First-principles data

Compound & Symmetry & Method & Volume [Å3/atom] & experiment \\
\hline
InSiTe$_3$ & P-31m, trigonal & sX-LDA & 30.1 & - \\
W$_3$Mo$_2$S$_{10}$ & Cm, monoclinic & r2SCAN+D3(BJ) & 17.9 & - \\
Rb$_2$HgO$_2$ & I4/mmm, tetragonal & MACE-MPA-0 (machine-learned potential) & 25.7 & volume = 24.20 Å³/atom (diffraction) \\
Ag$_2$Al & C2/c, monoclinic & DFT (r2SCAN) & 16.5 & - \\
Mg$_2$Hg$_4$S$_2$Te$_3$Se & Cm, monoclinic & DFT-PBEsol & 29.5 & - \\
SrScCuSSe$_2$ & Cmcm, orthorhombic & PET-MAD-S 1.6 (machine-learned potential) & 21.7 & - \\
RbKZn2P2 & P-3m1 & hybrid DFT (HSE06) & 25.6 & - \\
SnGeTe & P2$_1$/m, monoclinic & rVV10 & 33.2 & - \\